DFT results

PBEsol predicts that Co1 Ge1 Ni1 Si1 (space group P2_1) (+2% biaxial strain in the (001) plane) has a cell length a of 4.595 Å, a b-axis lattice constant of 4.616 Å, a c-axis lattice parameter of 4.433 Å, a crystallographic density Dx of 7.713 g/cm3, an avg. NN distance rNN of 2.346 Å and a minimum first-shell distance around Co of 2.305 Å.
PBE+D3(BJ) predicts that the cadmium tin sulfide CdSnS2 (space group R3m) (+0.75% uniaxial strain along [1-100]) has a cell length a of 4.083 Å, a c-axis lattice parameter of 22.50 Å, a crystallographic density Dx of 4.552 g/cm3, an avg. NN distance rNN of 2.546 Å, a minimum first-shell distance around Cd of 2.452 Å and a maximum first-shell Cd–neighbour separation r_max of 2.453 Å.
PBEsol predicts that the niobium vanadium oxide NbVO4 (space group Pmn2_1) (+0.75% uniaxial strain along [010]) has a cell length a of 2.978 Å, a b-axis lattice constant of 9.436 Å, a c-axis lattice parameter of 4.652 Å, a crystallographic density Dx of 5.280 g/cm3, an avg. NN distance rNN of 1.918 Å and a minimum first-shell distance around Nb of 1.864 Å.
When unstrained Gd2 O2 Se1 (P-3m1) is measured, a = 3.873, c = 6.854 Å (diffraction). PBEsol predicts that Gd2 O2 Se1 (space group P-3m1) (-0.75% uniaxial strain along [0001]) has a cell length a of 3.860 Å, a c-axis lattice parameter of 6.763 Å, a crystallographic density Dx of 8.098 g/cm3, an avg. NN distance rNN of 2.417 Å, a minimum first-shell distance around O of 2.281 Å and a maximum first-shell O–neighbour separation r_max of 2.301 Å.
PBE+U predicts that the barium manganese oxide BaMn3O7 (space group Pmmn) has a cell length a of 5.365 Å, a b-axis lattice constant of 10.66 Å and a c-axis lattice parameter of 5.881 Å.
PBE gives MoSiC2 (space group P3m1) a cell length a of 3.118 Å, a c-axis lattice parameter of 5.574 Å, a crystallographic density Dx of 5.239 g/cm3, an avg. NN distance rNN of 1.938 Å, a minimum first-shell distance around C of 1.889 Å and a maximum first-shell C–neighbour separation r_max of 2.116 Å.
rev-vdW-DF2 predicts that Mo2 Se1 Te7 W2 (space group Pm) (-1.5% uniaxial strain along [010]) has a cell length a of 6.087 Å, a b-axis lattice constant of 3.455 Å, a c-axis lattice parameter of 14.05 Å, a crystallographic density Dx of 8.610 g/cm3, an avg. NN distance rNN of 2.682 Å and a minimum first-shell distance around Mo of 2.563 Å.
PBE predicts that the yttrium aluminum nitride YAl3N4 (space group Cmmm) has a cell length a of 6.141 Å, a b-axis lattice constant of 8.571 Å, a c-axis lattice parameter of 3.081 Å, a crystallographic density Dx of 4.626 g/cm3, an avg. NN distance rNN of 2.093 Å and a minimum first-shell distance around Al of 2.012 Å.
PBEsol gives Ge3 Ir2 Ni2 Si1 (space group Pm) (at 4 GPa) a cell length a of 5.398 Å, a b-axis lattice constant of 3.428 Å, a c-axis lattice parameter of 5.912 Å, a crystallographic density Dx of 11.35 g/cm3, an avg. NN distance rNN of 2.358 Å and a minimum first-shell distance around Ge of 2.349 Å.
PBEsol predicts that PtNiSi (space group Amm2) has a cell length a of 3.392 Å, a b-axis lattice constant of 11.04 Å, a c-axis lattice parameter of 6.175 Å, a crystallographic density Dx of 12.14 g/cm3 and an avg. NN distance rNN of 2.334 Å.
PBE predicts that the cobalt nickel silicide CoNi4Si10 (space group Immm) (+2% uniaxial strain along [001]) has a cell length a of 3.842 Å, a b-axis lattice constant of 5.319 Å, a c-axis lattice parameter of 19.57 Å, a crystallographic density Dx of 4.771 g/cm3, an avg. NN distance rNN of 2.336 Å and a minimum first-shell distance around Ni of 2.341 Å.
Experimentally, unstrained RbCdSb (P4/nmm) has a = 4.823 Å (single crystal, 100 K, single-crystal X-ray diffraction). r2SCAN predicts that the rubidium cadmium antimonide RbCdSb (space group P4/nmm) (-1.2% biaxial strain in the (001) plane) has a cell length a of 4.872 Å, a c-axis lattice parameter of 8.616 Å, a crystallographic density Dx of 5.191 g/cm3, an avg. NN distance rNN of 3.205 Å, a minimum first-shell distance around Cd of 2.976 Å and a maximum first-shell Cd–neighbour separation r_max of 2.976 Å.
PBE gives Sr6SiGeO2 (space group Pmma) (+0.8% biaxial strain in the (001) plane) a cell length a of 10.26 Å, a b-axis lattice constant of 7.222 Å, a c-axis lattice parameter of 7.173 Å, a crystallographic density Dx of 4.116 g/cm3, an avg. NN distance rNN of 2.697 Å and a minimum first-shell distance around Ge of 3.168 Å.
Measurements on Bi4 Ge1 Te7 (trigonal, P-3m1) at ambient pressure find a = 4.351 Å and a density of 7.638 g/cm³ (calculated from X-ray cell). rev-vdW-DF2 predicts that Bi4 Ge1 Te7 (space group P-3m1) (at 2 GPa) has a cell length a of 4.331 Å, a c-axis lattice parameter of 23.48 Å, a crystallographic density Dx of 7.847 g/cm3, an avg. NN distance rNN of 3.054 Å, a minimum first-shell distance around Ge of 2.982 Å and a maximum first-shell Ge–neighbour separation r_max of 2.982 Å.
PBE+D3(BJ) predicts that the niobium tungsten selenide NbW3Se8 (space group Pmm2) (+3.6% uniaxial strain along [100]) has a cell length a of 3.436 Å, a b-axis lattice constant of 12.60 Å, a c-axis lattice parameter of 5.700 Å, a crystallographic density Dx of 8.589 g/cm3, an avg. NN distance rNN of 2.539 Å and a minimum first-shell distance around Nb of 2.577 Å.
PBE+U predicts that the sodium lutetium vanadium oxide NaLuVO4 (space group Pbcm) has a cell length a of 11.68 Å, a b-axis lattice constant of 5.483 Å and a c-axis lattice parameter of 5.353 Å.
As measured, FeP (Pnma) has a = 5.197, b = 3.099, c = 5.794 Å (orthorhombic MnP-type, 300 K, Pnma setting, diffraction, on the paper's own axes) and a density of 6.07 g/cm³ (MnP type, 298 K). PBEsol predicts that murashkoite (FeP) has a cell length a of 5.103 Å, a b-axis lattice constant of 3.008 Å, a c-axis lattice parameter of 5.716 Å, a crystallographic density Dx of 6.572 g/cm3 and an avg. NN distance rNN of 2.208 Å.
r2SCAN+rVV10 predicts that ordered MoS0.75Te1.25 (space group Cm) has a cell length a of 28.25 Å, a b-axis lattice constant of 3.397 Å, a c-axis lattice parameter of 5.870 Å, a crystallographic density Dx of 6.702 g/cm3, an avg. NN distance rNN of 2.533 Å and a ∠(a, c) of the conventional cell of 100.4 degrees.
PBE+D3(BJ) predicts that S2 Se1 Sn2 Te1 (space group P3m1) (+0.75% biaxial strain in the (0001) plane) has a cell length a of 3.821 Å, a c-axis lattice parameter of 12.10 Å, a crystallographic density Dx of 5.517 g/cm3, an avg. NN distance rNN of 2.712 Å, a minimum first-shell distance around Te of 2.926 Å and a maximum first-shell Te–neighbour separation r_max of 2.926 Å.
Experimentally, CoSb3 (Im-3) has a = 9.034 Å (skutterudite, 298 K) and a density of 7.63 g/cm³ (skutterudite, single crystal, X-ray density from cell constant, single-crystal X-ray diffraction). r2SCAN predicts that CoSb3 (space group Im-3) has a cell length a of 9.051 Å, a crystallographic density Dx of 7.601 g/cm3, an avg. NN distance rNN of 2.525 Å, a minimum first-shell distance around Sb of 2.525 Å and a maximum first-shell Sb–neighbour separation r_max of 2.525 Å.
PBEsol predicts that ordered In0.5Ga0.5N (space group Cm) (-1.5% biaxial strain in the (010) plane) has a cell length a of 12.18 Å, a b-axis lattice constant of 3.389 Å, a c-axis lattice parameter of 7.888 Å, a crystallographic density Dx of 6.736 g/cm3, an avg. NN distance rNN of 1.984 Å and a minimum first-shell distance around N of 1.921 Å.
r2SCAN gives ordered InTe0.5S0.5 (space group Fmmm) a cell length a of 6.983 Å, a b-axis lattice constant of 11.75 Å, a c-axis lattice parameter of 11.77 Å, a crystallographic density Dx of 5.356 g/cm3, an avg. NN distance rNN of 2.829 Å and a minimum first-shell distance around S of 2.505 Å.
PBEsol predicts that the Pt-Cu-Sn compound PtCu5Sn6 (space group C2/m) (+2% biaxial strain in the (001) plane) has a cell length a of 12.67 Å, a b-axis lattice constant of 4.201 Å, a c-axis lattice parameter of 8.569 Å, a crystallographic density Dx of 8.917 g/cm3, an avg. NN distance rNN of 2.598 Å and a minimum first-shell distance around Sn of 2.639 Å.
LDA predicts that the Ti-Ta-Co compound TiTa3Co8 (space group P3m1) (+1.5% uniaxial strain along [0001]) has a cell length a of 4.624 Å, a c-axis lattice parameter of 7.686 Å, a crystallographic density Dx of 12.39 g/cm3, an avg. NN distance rNN of 2.440 Å, a minimum first-shell distance around Co of 2.295 Å and a maximum first-shell Co–neighbour separation r_max of 2.353 Å.